CN3Ti2Zr2 [R3m] | DFT-PBEsol | mean atomic volume 10.8 Å^3/atom
C2Ga2MnV3 [P-6m2] | DFT-r2SCAN | magnetic moment per atom 0.35 μ_B/atom
FeMnNi3Pt3 [C2/m] | DFT-r2SCAN | mean atomic volume 13.1 Å^3/atom
F6KU [R-3] | N12 | magnetic moment per atom 0.12 μ_B/atom
CuAs2O6 [P-1] | DFT-r2SCAN (remark: doubtful: it includes the strain energy of another functional's geometry) | ΔEf -1.08 eV/atom
stannite Cu2HgSe4Sn, +2% biaxial strain in (001), no Poisson relaxation | DFT-PBEsol | energy relative to the unstrained structure 7.382 meV atom⁻¹ | ⟨σ∥⟩ (tension positive) 2.440 GPa
HfNO2Sc [I2_12_12_1], (001) biaxial strain, ε = +1% | MACE-MPA-0 (machine-learned potential) | energy relative to the unstrained structure 3.012 meV atom⁻¹ | ⟨σ∥⟩ (tension positive) 3.862 GPa
V3IrRh [Cmcm] | PET-OMat-S (machine-learned potential) | ΔEf -0.29 eV/atom
β-Sn [I4_1/amd], +2.4% [001] uniaxial strain | GFN1-xTB (tight binding) | mean atomic volume 22.7 Å^3/atom [observed: unstrained Sn (I41/amd): volume = 27.06 Å³/atom (298 K, diffraction)]
B3Hf2Nb2 [C2/m] | RPA@r2SCAN | ΔEf -0.44 eV/atom
O6SrTa2 [P-31m], (10-10) biaxial strain, ε = +2.4% | DFT-HSE06 (remark: doubtful) | reciprocal of the direction-averaged inverse hole effective mass 4.817 mₑ
Al2As2GaP [Imm2] | DFT-PBEsol | d_max from As to its first coordination shell 2.459 Å
Al2Fe3 [Fdd2] | DFT-r2SCAN (remark: doubtful: the average over energy may be far from the value at the Fermi level itself, and can even change the other way) | density of states within about 0.2 eV of the Fermi energy 0.520 states/eV per atom
Os3P6Sb2W [Cm] | DFT-r2SCAN | theoretical VBM–CBM gap 0.00 eV
CdHgS4Zn2 [Ama2] | DFT-HSE06 | D_calc 5.226 g/cm3 | mean nearest-neighbor separation 2.397 Å | lattice parameter a 8.021 Å | length of lattice vector b 8.045 Å | lattice parameter c 11.27 Å
Ba2SrMgTe4 [P2/m] | DFT (LDA) (remark: doubtful) | average electron effective mass 0.19 mₑ
MoNi2W [P4/mmm] | DFT-HSE06 | density of states within about 0.2 eV of the Fermi energy 0.585 states/eV per atom
L12 Fe3Ge | DFT (LDA) | density of states within about 0.2 eV of the Fermi energy 1.174 states/eV per atom | mean magnitude of the group velocity on the Fermi surface 1.862 10⁵ m/s | spin polarization near EF -41.88 % | maximum local spin moment 1.845 μ_B [observed: ordered moment = 2.2 μB (for Fe, by magnetisation measurements)]
IrO6Sr2Zr [C2/m], at 4 GPa | DFT-r2SCAN | mean atomic volume 12.8 Å^3/atom
Mo4Ru3Ni3 [P3m1] | MACE-MPA-0 (machine-learned potential) | mean atomic volume 14.0 Å^3/atom
BCuGeS4 [I-4] | MS0 (remark: doubtful) | reciprocal of the direction-averaged inverse hole effective mass 2.152 mₑ
Ag2O [R-3m], +2.4% biaxial strain in the (0001) plane | DFT-r2SCAN | mean atomic volume 14.6 Å^3/atom [observed: unstrained Ag2O (Pn-3m): volume = 17.98 Å³/atom (diffraction)]
CuNSSi [R3m] | DFT-PBEsol | 589 nm reflectivity 41.30 % | refractive index at a wavelength of 589 nm 3.296 | k (589 nm) 2.001 | refractive index at a wavelength of 193 nm 1.372 | k (193 nm) 1.273
C4Si3 [C2/m] | DFT-r2SCAN | ΔEf 0.11 eV/atom